First-principles data

Ag1 Al2 Pd1 (P4/mmm, No. 123) | PET-OMat-S (machine-learned potential) | cell volume per atom 15.5 Å³ per atom
Re1 Se2 Te2 W1 (P3m1, No. 156) | HSE | density of states within about 0.2 eV of the Fermi energy 0.246 states/eV per atom | spin polarisation of the electronic states near the Fermi level 99.83 % | maximum site-projected spin moment 0.916 Bohr magnetons
K1 Se1 Te1 Y1 (R3m, No. 160) | rev-vdW-DF2 | formation energy per atom -1.62 eV atom⁻¹
Sb2 Sn1 Zn1 (I-42d, No. 122), (110) plane strained biaxially by -0.75% | r2SCAN+SOC | theoretical energy band gap 0.00 eV; vs experimental value: unstrained Sb2 Sn1 Zn1 (chalcopyrite, I-42d): band gap 0.4 eV (298 K)
K2 Li1 Na1 S4 Zn2 (C222, No. 21) | GGA-PBEsol (remark: doubtful) | harmonic average of the effective mass of holes over crystal directions 1.146 m_e
O1 Pb1 (Pmn2_1, No. 31) | HSE | theoretical minimum direct band gap 2.762 eV; vs experimental value: O1 Pb1 (P4/nmm): smallest direct gap 2.84 eV (300 K, optical absorption)
Hf1 Se1 Te1 (C2/m, No. 12) | rev-vdW-DF2 | cell volume per atom 27.6 Å³ per atom
Al1 Zn3 (R-3m, No. 166) | HSE12s | cell volume per atom 15.7 Å³ per atom
Ru1 Ti3 (P4/mmm, No. 123) | SCAN | density of states within about 0.2 eV of the Fermi energy 1.136 states/eV per atom | mean Fermi velocity ⟨vF⟩ 2.865 10⁵ m/s | ΔE relative to Immm 49.58 meV/atom
Al2 As1 P1 (P-4m2, No. 115) | PBEsol on HSE06 bands with spin–orbit coupling | μn (directional avg., T = 300 K) 670.0 cm²/Vs | electron mobility in the ab plane at 300 K 559.7 cm²/Vs | c-axis component of the electron mobility tensor at 300 K 890.6 cm²/Vs | electron mobility along the stress direction at 300 K 890.6 cm²/Vs | μn (⊥ stress, avg., 300 K) 559.7 cm²/Vs | directionally averaged hole mobility at 300 K 160.4 cm²/Vs
Ca1 O3 V1 (R3c, No. 161), using the CaNbO3 cell parameters | HSE12 | theoretical energy band gap 2.74 eV
Ti3C2As (P63/mmc) | HSE | density of states within about 0.4 eV of the Fermi energy 0.355 states/eV per atom
B2 N1 P1 (P-4m2, No. 115), +2% [001] uniaxial strain, lateral dimensions fixed | HSE | theoretical minimum direct band gap 1.534 eV
Al1 Cu2 Ni2 (I4/mmm, No. 139) | r2SCAN+rVV10 | density of states within about 0.2 eV of the Fermi energy 0.410 states/eV per atom
C1 Si1 (P-4m2, No. 115) | optPBE-vdW | cell volume per atom 10.8 Å³ per atom; vs experimental value: C1 Si1 (24-layer polytype, R3m): volume 10.37 Å³/atom (diffraction)
Ge1 Pb2 Sn1 (P3m1, No. 156) | r2SCAN+SOC | density of states within about 0.2 eV of the Fermi energy 0.174 states/eV per atom
NiGeO3 (R3c) | GGA-PBEsol (remark: not the ground state) | B0 215 GPa
Ca1 Cu1 Mg1 Si2 (I-4m2, No. 119) | PET-MAD-S 1.6 (machine-learned potential) | stiffness matrix element C44 49.40 GPa | νH 0.234 | longitudinal sound velocity vl (polycrystalline) 6.114 km s⁻¹ | aggregate shear-wave velocity VS 3.605 km s⁻¹ | Debye temperature (elastic) 450.0 K
S1 Se3 Zn4 (P-43m, No. 215), at 2 GPa | r²SCAN | cell volume per atom 21.3 Å³ per atom
Ca1 Cl2 I2 Rb2 (I4/mmm, No. 139), at 6 GPa | GGA-PBEsol | static dielectric constant ε0 6.1
fluorite-type PtSn2 | MS-B86bl | formation energy per atom -0.52 eV atom⁻¹
Hf1 O6 Ti2 (C2, No. 5) | r2SCAN+D3(BJ)-ATM (remark: doubtful: it includes the strain energy of another functional's geometry) | alloy formation enthalpy from the C2/m parent compounds HfO2 and TiO2 21.11 meV/atom
Co1 Ga1 Hf1 Mg1 (F-43m, No. 216) | GGA-PBEsol | formation energy per atom -0.23 eV atom⁻¹
Cd5 Se3 Te2 (R3m, No. 160) | HSE | lowest Γ-point phonon frequency excluding acoustic modes (imaginary reported as negative) 22.65 cm^-1
Al1 As5 Ga4 (R3m, No. 160) | AK13 | harmonic average of the effective mass of holes over crystal directions 0.199 m_e
Cd1 F6 Si1 (R-3, No. 148), (10-10) plane strained biaxially by +2% | r²SCAN | lowest Γ-point phonon frequency excluding acoustic modes (imaginary reported as negative) 115.1 cm^-1
Ba2MgCdZn2Se6 (C2/m) | optB88-vdW | theoretical energy band gap 1.90 eV
Hf2 O6 Pb1 Sr1 (Imm2, No. 44) | r²SCAN | maximum first-shell Pb–neighbour separation r_max 2.660 Å
Bi1 La1 Ni1 (F-43m, No. 216), [001]–[110] shear strain: +2.4% | r²SCAN | strain energy Es 1.196 meV/atom | shear stress σs 0.634 GPa
Cl2 Cs1 (C2/m, No. 12), using the CsBr2 cell parameters | HLE16 | theoretical energy band gap 2.59 eV
C2 Si1 Ti1 (R3m, No. 160) | TASK | conduction-band effective mass 0.76 m_e
Li2SrTiO4 (I-42m) | BEEF-vdW | Debye temperature (elastic) 456.4 K